Calculated properties

CsSr2LaRu4Ir4Si4As4 in P4mm was studied in r2SCAN, where its atomic volume equals 19.8 Å³/atom.

NiRuSbTe3 in P2_1, monoclinic was studied in r2SCAN, where its atomic volume equals 22.2 Å³/atom.

Within r2SCAN+U, Y7AlW8O32 in Fmm2, orthorhombic is found to have an atomic volume of 12.4 Å³/atom.

ordered Mg0.2Hg0.8S in I-4, tetragonal was studied in r2SCAN+rVV10, where its atomic volume equals 24.9 Å³/atom.

Within r2SCAN, farringtonite Mg3(PO4)2 in P21/c is found to have an atomic volume of 12.2 Å³/atom. When Mg3(PO4)2 (P21/c) is measured, the volume is 10.99 Å³/atom (diffraction).

Within r2SCAN, VBO4 in I-4, tetragonal is found to have an atomic volume of 14.0 Å³/atom.

Within r2SCAN, NaLiTlMgSbSe4 in R3m is found to have an atomic volume of 25.4 Å³/atom.

La2Ir2O7 in Pnnm was studied in r2SCAN, where its atomic volume equals 13.3 Å³/atom.

Hf2O3S in P2_1/c, monoclinic was studied in r2SCAN, where its atomic volume equals 12.6 Å³/atom.

ordered CdSe0.2S0.8 in R3m, rhombohedral was studied in r2SCAN+rVV10, where its atomic volume equals 25.7 Å³/atom.

Within r2SCAN, Sc14Hf3Zn31 in P3m1, trigonal is found to have an atomic volume of 17.2 Å³/atom.

EuAl35ON35 in P3m1, trigonal was studied in PBE0, where its atomic volume equals 10.6 Å³/atom.

Cu3Ge2Nb2O12 in P1 was studied in r2SCAN+U, where its atomic volume equals 11.1 Å³/atom.

Within r2SCAN, LiMgCdGaO4 in Pc, monoclinic is found to have an atomic volume of 12.3 Å³/atom.

Within r2SCAN, La3IrIn5 in P-62m, hexagonal is found to have an atomic volume of 26.8 Å³/atom.

CsCaAs in P4/nmm was studied in r2SCAN, where its atomic volume equals 37.1 Å³/atom.

ordered Cs5.5Na0.5MgGe8 in P2_1, monoclinic was studied in r2SCAN, where its atomic volume equals 41.7 Å³/atom.

Co2Pd3 in I4/mmm, tetragonal was studied in r2SCAN, where its atomic volume equals 13.5 Å³/atom.

Sc6GaN6 in P4/nmm was studied in r2SCAN, where its atomic volume equals 11.7 Å³/atom.

AgFeSe2 in Pna2_1, orthorhombic was studied in r2SCAN, where its atomic volume equals 24.1 Å³/atom.

Within r2SCAN+rVV10, TlIn(BO3)2 in R-3, rhombohedral is found to have an atomic volume of 10.9 Å³/atom.

Within r2SCAN, K2BiNbO6 in R3, rhombohedral is found to have an atomic volume of 16.2 Å³/atom.

AlTi2Nb26S48 in P-31m was studied in r2SCAN, where its atomic volume equals 18.8 Å³/atom.

Within r2SCAN+rVV10, ordered Hg0.5Cd0.5P2 in F222, orthorhombic is found to have an atomic volume of 22.1 Å³/atom.